DFT results

PET-OMat-S (machine-learned potential) gives ScB6As7 (R3) (remark: without LO-TO splitting) an ω_max(Γ) of 627 1/cm. PET-OMat-S (machine-learned potential) gives Y2NiO4 (I4/mmm) an atomic volume of 12.2 Å^3/atom. PET-OMat-S+D3(BJ) (machine-learned potential) gives B4P3As (R3m) an atomic volume of 11.9 Å^3/atom. DFT-r2SCAN predicts that Pb2MgS3 (I4/mmm) has an enthalpy of formation of -0.95 eV per atom. rVV10 predicts that C16H6S6 (C2/c) (at 6 GPa) has an atomic volume of 10.4 Å^3/atom. When C16H6S6 (C2/c) at ambient pressure is measured, the volume is 12.73 Å³/atom (160 K, diffraction). rVV10 predicts that HfTaNb2S8 (C2/m) (+1% biaxial strain in the (100) plane) has a mean density of states in a window of roughly ±0.4 eV centred on EF of 0.412 states/eV per atom, a ΔE vs. the undeformed cell of 2.281 meV per atom and an average in-plane stress (tensile positive) of 1.701 GPa. DFT-r2SCAN gives CsTl2TaSe4 (I-42m) a lowest optical-branch frequency at the BZ center (negative for an imaginary mode) of 22.18 1/cm. r2SCAN+D3(BJ) gives O (I4/mmm) an atomic volume of 10.5 Å^3/atom. RPA@r2SCAN gives Ti2NbVSi4 (Pmmm) an enthalpy of formation of -0.38 eV per atom. r2SCAN+D3(BJ) predicts that C11H13ClN2O (P-1) (+0.5% uniaxial strain along [100]) (remark: doubtful) has an electron effective mass m* of 5.19 m₀. revM11 gives C2H6Cl5SeTa (Cmc21) (at 2 GPa) a calculated band gap of 8.50 eV. GLLB-SC predicts that ordered BeS0.5Se0.5 (I-42d) (-3% biaxial strain in the (100) plane) has a mh* (harmonic average over directions) of 0.445 m₀. DFT-HSE06 predicts that NbMn2Fe (P4/mmm) has a mean density of states in a window of roughly ±0.2 eV centred on EF of 0.463 states/eV per atom, a DOS spin polarization near EF of -26.42 % and a largest on-site spin moment of 3.237 Bohr magnetons. SOGGA11 gives ordered HgSe0.8Te0.2 (R3m) (-1.5% biaxial strain in the (0001) plane) a ΔE vs. the undeformed cell of 3.587 meV per atom and an average in-plane stress (tensile positive) of -1.036 GPa. DFT-r2SCAN predicts that Ti5Cu3Ga2 (P3m1) has an atomic volume of 15.3 Å^3/atom. DFT-PBEsol predicts that Rb2K2Ag2AsP (P1) (P1 order with 50% unlike pairs) has an enthalpy of formation of -0.34 eV per atom.